DFT results

Sr2MnO3 in No. 12 by HSE -> calculated bandgap 0.00 eV
Zr2PdAl3 in R-3m, -1.5% uniaxial strain along [1-100] by HSE -> calculated bandgap 0.00 eV
SrSn2N2 in No. 166, on the lattice of CaSn2N2 by r2SCAN+D3(BJ) -> calculated bandgap 1.08 eV
Ca4BaTe5 in I4/mmm by HSE -> calculated bandgap 2.20 eV
L10 FePt in No. 123, on the lattice of RuPt by PBEsol+DMFT -> calculated bandgap 0.00 eV
ScRuGe in No. 189 by HISS -> calculated bandgap 0.00 eV
GaAl2N3 in No. 186, at 16 GPa by HSE -> calculated bandgap 5.14 eV [measured: GaAl2N3 (alloy, P63mc): band gap 4.87 eV (film, optical transmittance and reflectance)]
ordered InP0.75Sb0.25 in No. 25, on the lattice of In4As3Sb by r²SCAN -> calculated bandgap 0.00 eV
LiAlSe2 in No. 115 by HSE -> calculated bandgap 3.29 eV [measured: LiAlSe2 (Pna21): band gap 3.6 eV (powder, optical band gap)]
ordered Mg0.5Hg0.5Se in No. 31 by GGA-PBEsol -> calculated bandgap 0.44 eV
HfNi2B2 in Fmmm by HSE -> calculated bandgap 0.00 eV
PtNiO4 in No. 12 by HISS+SOC -> calculated bandgap 2.03 eV
L12 FePt3 in No. 221 by HSE12 (remark: not the ground state) -> calculated bandgap 0.00 eV
MgZnLa4N4 in No. 65 by HSE -> calculated bandgap 0.00 eV
B3PAsSb in Cm by CAM-B3LYP -> calculated bandgap 4.30 eV
Sr2AuN in No. 166 by PBEsol+D3 -> calculated bandgap 0.47 eV